| crystal | symmetry | system | method | remark | result | lab value |
|---|---|---|---|---|---|---|
| Ti2CdO5 | #63 | - | DFT-PBEsol | - | cell volume per atom 14.5 A^3/atom | - |
| Ta4PdPt5 | Amm2 | - | DFT-r2SCAN | - | average DOS within approximately ±0.4 eV of the Fermi level 0.571 states/eV per atom; highest zone-center phonon frequency of the computed cell 201.5 cm-1; energy of mixing ΔE_mix (reference states: Ta2Pd3 and Ta2Pt3, both in space group I4/mmm) -18.41 meV atom⁻¹ | - |
| V2MoPd | P4/mmm | - | PET-MAD-S 1.6 (machine-learned potential) | - | incompressibility 188 GPa | - |
| Ta3W4Ti | Pmm2 | - | DFT-PBEsol | - | calculated VBM–CBM gap 0.00 eV | - |
| Ag4NiCa | #187 | - | DFT-r2SCAN | - | cell volume per atom 19.3 A^3/atom | - |
| Rb2TeO3 | P321 | +0.75% biaxial strain in the (0001) plane | r2SCAN-L | - | cell volume per atom 22.9 A^3/atom | unstrained Rb2TeO3 (C2/m): volume 22.73 Å³/atom (diffraction) |
| CuNiTe | #216 | at 10 GPa | SevenNet-l3i5 (machine-learned potential) | - | lowest optical-branch frequency at the BZ center (negative for an imaginary mode) 117.1 cm-1 | - |
| In2Zn2MgSe6 | #1 | - | DFT-HSE06 | - | calculated VBM–CBM gap 1.94 eV | - |
| Be2SeTe | I-42d | +1.5% biaxial strain in the (100) plane | DFT-r2SCAN | - | calculated minimum direct band gap 2.716 eV | - |
| WMgN2 | #186 | - | DFT-r2SCAN | - | lowest optical-branch frequency at the BZ center (negative for an imaginary mode) -65.28 cm-1 | - |
| LaCsSeTe | #160 | - | MS-B86bl | - | ΔHf -1.69 eV atom⁻¹ | - |
| HfS2 | #166 | - | DFT (LDA) | - | lowest optical-branch frequency at the BZ center (negative for an imaginary mode) 153.3 cm-1 | - |
| PtK2S2 | #36 | at 1 GPa | AM05 | - | cell volume per atom 24.0 A^3/atom | PtK2S2 (Immm) at ambient pressure: volume 23.82 Å³/atom (diffraction) |
| Cd2MgSTe2 | #156 | - | DD-RSH-CAM | - | calculated VBM–CBM gap 1.99 eV | - |
| Au3AgLi4O4 | #12 | - | DFT-r2SCAN | - | electron effective mass 0.61 m_e | - |
| KCs2H6N3 | #8 | - | DFT-r2SCAN | doubtful: the cell and its end members may not have kept one structure | energy of mixing ΔE_mix (reference states: CsH2N and KH2N, both in space group Cm) 3.852 meV atom⁻¹ | - |
| Pt2Ti2GeSi | #160 | - | DFT-PBEsol | - | reciprocal of the direction-averaged inverse hole effective mass 0.695 m_e; Voigt–Reuss–Hill shear modulus 69.08 GPa; VRH-averaged elastic modulus E 183.0 GPa; C11 279.4 GPa; C12 128.0 GPa | - |
| 2H-WSe2 | P63/mmc | +3% uniaxial strain along [11-20], other dimensions held | HSEsol | - | calculated VBM–CBM gap 1.38 eV | unstrained WSe2 (2H, P63/mmc): band gap 1.3 eV (time-resolved ARPES) |
| Hf2Y2O7 | #12 | - | DFT-HSE06 | - | mean distance d_avg of the 6 nearest atoms from the Y site 2.282 Å | - |
| Ti4C2GeCd | #187 | - | DFT-r2SCAN | - | cell volume per atom 14.1 A^3/atom | - |
| stannite SnHgCu2Te4 | - | +0.75% biaxial strain in the (001) plane | r2SCAN0 | - | cell volume per atom 30.1 A^3/atom | - |
| CuIrTi | #63 | at 7.5 GPa | PET-OMAD-S (machine-learned potential) | without LO-TO splitting | highest phonon wavenumber at q = 0 (without LO–TO splitting) 296 cm-1 | - |
| In3AlBa | #107 | on the lattice of BaMgIn3 | DFT-r2SCAN | - | ρ(300 K) 23.5 μΩ-cm | - |
| AgIrTi4 | #123 | - | r2SCAN-L | - | cell volume per atom 16.4 A^3/atom | - |
| Ga2SrP2 | #166 | - | PET-OMat-S (machine-learned potential) | - | C44 44.62 GPa; Poisson's ratio νH in the Hill approximation 0.205; longitudinal wave velocity of the polycrystalline aggregate 5.352 km/s; transverse elastic wave velocity in the polycrystal 3.259 km/s; θD from elastic constants 377.4 K | - |
| Fe3TiZr2 | #166 | - | PBEsol+SOC | doubtful: the result may owe much to the strain of another method's geometry | magnetic moment 0.52 μB/atom | - |
| AlBN2 | #115 | at 4 GPa | DFT-PBEsol | - | cell volume per atom 7.9 A^3/atom | - |
| ZrMo2C | Cmmm | - | SG4 | - | calculated VBM–CBM gap 0.00 eV | - |
| Heusler SnPd2Ti | - | - | PBEsol+D3(BJ)-ATM | - | lowest optical-branch frequency at the BZ center (negative for an imaginary mode) 98.99 cm-1 | - |
| ZrHf2Y3P6 | #12 | - | DFT-PBEsol | - | longitudinal wave velocity of the polycrystalline aggregate 5.826 km/s; transverse elastic wave velocity in the polycrystal 3.375 km/s; θD from elastic constants 414.3 K | - |
| Ga4In2AuAgLa2 | #5 | +1.6% biaxial strain in the (001) plane, other dimensions held | DFT-r2SCAN | without LO-TO splitting | highest phonon wavenumber at q = 0 (without LO–TO splitting) 208 cm-1 | - |
| SrCaSb | I4/mmm | at 2 GPa | DFT-r2SCAN | - | cell volume per atom 32.8 A^3/atom | - |